Relaxed structures from a DFT study of Sb on Se's site in As2Se3 (P21/c)

They can include metastable forms and reference structures, such as a clean host or a free molecule. Learned potentials proposed many of the starting structures, and made any amorphous part.

A periodic cell (As24SbSe35, charge +5), relaxed in r2SCAN+rVV10 with forces of up to 0.10 eV/Å left:
60
Lattice="0 9.9959 0 0.1042 0 12.0943 12.9675 0 0.0064" pbc="T T T"
As 3.74 6.813 0.132
As 8.027 6.803 0.095
As 12.494 6.998 0.186
Se 8.788 8.834 1.193
Se 4.237 8.924 1.217
Se 10.636 2.074 1.285
Se 0.099 9.076 1.425
Se 6.339 2.095 1.549
Se 1.806 2.799 1.503
Se 11.013 5.82 1.747
Se 6.491 6.033 1.827
Se 2.237 6.069 1.923
As 2.09 8.248 2.85
As 9.948 7.603 2.852
As 5.908 8.135 2.861
As 9.413 3.058 3.096
As 4.908 3.063 3.293
As 0.605 2.221 3.487
Sb 11.842 9.217 3.918
Se 8.735 0.956 4.025
Se 4.381 0.915 4.28
Se 11.529 3.626 4.344
Se 0.384 7.142 4.571
Se 4.551 7.072 4.583
Se 8.667 6.777 4.746
Se 1.956 3.6 4.893
Se 6.512 3.802 4.91
As 7.346 1.769 5.873
As 2.857 1.679 6.014
As 11.038 2.023 6.179
As 10.215 8.025 6.203
As 5.947 8.315 6.2
As 1.752 8.351 6.342
Se 9.033 3.096 7.078
Se 2.252 6.184 7.223
Se 6.74 6.258 7.193
Se 11.027 6.069 7.275
Se 4.159 3.066 7.527
Se 12.688 2.964 7.645
Se 0.09 9.101 7.921
Se 4.422 9.053 7.941
Se 8.936 9.127 7.893
As 3.824 6.914 8.92
As 8.255 7.027 8.92
As 12.577 6.962 8.939
As 2.819 2.061 9.276
As 11.329 1.86 9.355
As 6.794 1.951 9.411
Se 10.679 4.035 10.175
Se 2.229 4.154 10.273
Se 6.549 4.199 10.283
Se 2.444 8.015 10.61
Se 6.78 8.031 10.57
Se 4.723 1.277 10.749
Se 11.147 8.034 10.656
Se 8.476 1.142 10.933
Se 13.011 1.264 10.971
As 0.401 3.46 11.791
As 9.164 3.26 11.881
As 5.094 3.34 12.061

A periodic cell (As24SbSe35, charge +4, atomic moments summing to 0.6 μB), relaxed in r2SCAN+rVV10 with forces of up to 0.13 eV/Å left:
60
Lattice="0 9.9959 0 0.1042 0 12.0943 12.9675 0 0.0064" pbc="T T T"
As 3.795 6.731 0.155
As 8.017 6.704 0.164
As 12.438 6.902 0.186
Se 4.429 8.813 1.168
Se 8.681 8.774 1.16
Se 0.393 9.005 1.251
Se 2.223 2.14 1.365
Se 10.654 1.673 1.538
Se 6.224 2.054 1.47
Se 2.287 5.928 1.924
Se 6.528 5.9 1.907
Se 11.028 5.979 1.916
As 10.113 7.945 2.871
As 5.957 8.031 2.892
As 0.607 2.784 3.024
As 2.015 8.04 2.987
As 9.219 2.861 3.115
Sb 11.974 0.191 3.233
As 4.904 3.149 3.221
Se 8.548 0.826 4.203
Se 4.397 0.98 4.177
Se 4.545 7.022 4.623
Se 0.323 7.309 4.59
Se 10.868 3.737 4.731
Se 8.875 7.058 4.72
Se 6.617 3.853 4.791
Se 1.834 3.592 4.868
As 2.886 1.691 5.918
As 7.045 1.765 5.865
As 5.965 8.269 6.221
As 10.81 2.026 6.334
As 10.356 8.282 6.277
As 1.7 8.383 6.33
Se 2.255 6.223 7.197
Se 6.721 6.212 7.205
Se 11.017 6.2 7.247
Se 4.207 3.073 7.432
Se 8.588 2.988 7.45
Se 12.541 3.022 7.632
Se 4.497 9.032 7.984
Se 0.109 9.139 8
Se 8.837 9.116 7.985
As 3.844 6.887 8.897
As 8.243 6.972 8.925
As 12.564 6.978 8.948
As 7.114 1.794 9.197
As 2.857 2.017 9.164
As 11.318 1.956 9.471
Se 2.27 4.136 10.143
Se 6.82 4.031 10.256
Se 10.672 4.134 10.321
Se 2.503 7.946 10.642
Se 6.773 7.929 10.627
Se 11.106 7.998 10.685
Se 4.532 1.212 10.76
Se 0.12 1.27 10.929
Se 8.587 1.148 10.97
As 8.831 3.445 11.709
As 5.005 3.232 11.933
As 0.803 3.332 11.908

A periodic cell (As24SbSe35, atomic moments summing to 0.5 μB), relaxed in r2SCAN+rVV10:
60
Lattice="0 9.9959 0 0.1042 0 12.0943 12.9675 0 0.0064" pbc="T T T"
As 8.188 6.743 0.14
As 12.481 6.742 0.132
As 3.92 6.81 0.107
Se 0.157 8.8 1.127
Se 4.581 8.863 1.14
Se 8.874 8.793 1.165
Se 10.506 1.992 1.487
Se 1.871 2.053 1.478
Se 6.162 2.091 1.503
Se 10.932 5.841 1.811
Se 2.4 5.95 1.8
Se 6.661 5.941 1.865
As 1.779 8.049 2.768
As 6.101 8.082 2.84
As 10.415 7.955 2.853
As 0.408 3.02 3.177
As 9.092 2.997 3.199
As 4.776 3.121 3.221
Se 8.474 0.891 4.196
Se 12.863 0.885 4.209
Se 4.147 1.005 4.204
Sb 0.185 6.824 4.555
Se 8.98 6.994 4.573
Se 4.665 7.099 4.556
Se 6.367 3.832 4.897
Se 10.634 3.751 4.905
Se 1.918 3.9 4.864
As 11.326 1.694 5.923
As 2.671 1.828 5.941
As 6.986 1.757 5.925
As 10.406 8.171 6.194
As 1.74 8.279 6.235
As 6.09 8.271 6.176
Se 2.473 6.236 7.225
Se 6.728 6.201 7.206
Se 11.032 6.12 7.268
Se 8.411 2.937 7.545
Se 12.708 2.916 7.542
Se 4.092 3.017 7.53
Se 4.609 9.124 7.911
Se 8.913 9.054 7.904
Se 0.205 9.056 7.965
As 8.293 6.944 8.898
As 12.614 6.925 8.927
As 4.042 7.009 8.905
As 2.685 1.983 9.245
As 11.316 1.909 9.273
As 6.984 1.951 9.266
Se 10.731 4.038 10.246
Se 2.082 4.1 10.231
Se 6.439 4.096 10.236
Se 11.181 7.932 10.617
Se 2.595 7.994 10.601
Se 6.911 7.977 10.613
Se 4.237 1.224 10.943
Se 12.912 1.178 10.934
Se 8.534 1.162 10.952
As 0.574 3.249 11.948
As 4.895 3.293 11.948
As 9.216 3.217 11.967
